Calculated properties

compound, space group, system, theory, remark, result, measured
Au3 Ca2, "P3̄m1, #164", -, PET-MAD-S 1.6 (machine-learned potential), -, compression modulus 48 GPa, -
Cu1 S4 V2, "Imm2, #44", at p = 20 GPa, GGA-PBEsol, -, lowest optical-branch frequency at the BZ center (negative for an imaginary mode) 67.71 1/cm, -
FePd (iron palladium), "I4₁/amd, #141", +0.5% equibiaxial strain in (001), GGA-PBEsol, -, magnetization M 1.63 μB/atom, "unstrained Fe0.5Pd0.5 (alloy, Fm-3m): saturation moment per atom = 1.604 μB"
PtTe5, P2/m, -, r2SCAN+SOC, -, average DOS within approximately ±0.2 eV of the Fermi level 0.231 states/eV per atom, -
As3 Bi1 K1 Rb3 Sr4, "I4mm, #107", -, optPBE-vdW, -, CBM effective mass 0.20 mₑ, -
YBO₃ (yttrium orthoborate), "Pnma, #62", -, GGA-PBEsol, doubtful: it relaxed to a cell whose proportions differ from the given one's by over 8%; without LO-TO splitting, highest optical phonon frequency at Γ 1562 1/cm, -
Li2 O6 Te1 Ti1, "R3, #146", -, GGA-PBEsol, -, hole effective mass (harmonic mean over directions) 3.298 mₑ; Voigt–Reuss–Hill shear modulus 35.15 GPa; Young's modulus E in the Hill approximation 92.59 GPa; elastic constant C11 222.2 GPa; elastic constant C12 103.7 GPa; elastic constant C13 19.82 GPa, -
Au1 Ni2 Pt1 Si2, "P3m1, #156", -, GGA-PBEsol, -, ρ(300 K) 15.0 μΩ·cm, -
Nb1 Ni5, "Cmmm, #65", -, GGA-PBEsol, -, average DOS within approximately ±0.2 eV of the Fermi level 0.854 states/eV per atom; Voigt–Reuss–Hill shear modulus 97.57 GPa; Young's modulus E in the Hill approximation 256.5 GPa; Poisson's ratio (Voigt–Reuss–Hill average) 0.314; polycrystalline longitudinal sound velocity 6.197 km/s; isotropic aggregate V_S 3.225 km/s, -
CaPbWO6, P312, -, PET-MAD-S 1.6 (machine-learned potential), without LO-TO splitting, highest optical phonon frequency at Γ 772 1/cm, -
Y2MoNbSi2, P-4m2, -, r²SCAN, -, atomic volume 20.1 Å³ per atom, -
Mo3 Nb4 Pt1, "Pmmm, #47", "+4.5% biaxial strain in (001), no Poisson relaxation", r2SCAN+SOC, -, "average DOS within approximately ±0.2 eV of the Fermi level 0.702 states/eV per atom; strain energy 94.16 meV/atom; average in-plane normal stress (+ tensile, − compressive) 18.08 GPa", -
Hg2 Pb4 Se3 Te3, "Cm, #8", -, SevenNet-l3i5 (machine-learned potential), without LO-TO splitting, highest optical phonon frequency at Γ 151 1/cm, -
Ag3P, Pmmn, -, GGA-PBEsol, without LO-TO splitting, highest optical phonon frequency at Γ 190 1/cm, -
Ga1 Ni4 Ti1, "Cmmm, #65", -, r2SCAN+SOC, -, atomic volume 12.4 Å³ per atom, -
MgHgZn2S4, P3m1, -, GGA-PBEsol, -, atomic volume 21.5 Å³ per atom, -
fct iron platinum, -, fixed RuPt cell, r2SCAN+SOC, -, average DOS within approximately ±0.2 eV of the Fermi level 0.614 states/eV per atom; largest local magnetic moment (spin contribution) 3.259 Bohr magnetons; maximum on-site orbital magnetic moment (absolute value) 0.065 Bohr magnetons, "FePt (P4/mmm): ordered moment = 2.8 μB (for Fe, by neutron diffraction, on a bulk sample)"
Ga2 Ge3 Lu2 O14 Si1, "C2/m, #12", -, WC, doubtful: it includes the strain energy of another functional's geometry, ΔE_mix vs. R3̄m Lu₄SiGe₃O₁₄ and R3̄m Ga₄SiGe₃O₁₄ 0.843 meV/atom, -
TaSnS3Te, P3m1, -, rev-vdW-DF2, -, atomic volume 23.3 Å³ per atom, -
InGaAl3P5, R3m, -, GFN1-xTB (tight binding), without LO-TO splitting, highest optical phonon frequency at Γ 406 1/cm, -
trigonal BaSi2, P-3m1, at 6 GPa, HSE06, -, average DOS within approximately ±0.2 eV of the Fermi level 0.233 states/eV per atom; mean Fermi velocity ⟨v_F⟩ 6.151 10⁵ m/s, -
Nb1 Sc1 Se4, "C2/m, #12", -, GGA-PBEsol, -, ΔE_f -0.93 eV per atom, -
YInP2O8, I-4m2, -, HSE06, doubtful: it includes the strain energy of another functional's geometry, ΔE_mix vs. I41/amd YPO₄ and I41/amd InPO₄ 8.195 meV/atom, -
SOF2, Pca21, -, r2SCAN+D3(BJ), -, crystallographic density D_x 2.166 g/cm3; mean NN distance 1.516 angstrom; unit cell dimension b 7.355 angstrom; unit cell dimension c 6.495 angstrom; average S-site bond length (3 nearest neighbors) 1.544 angstrom, -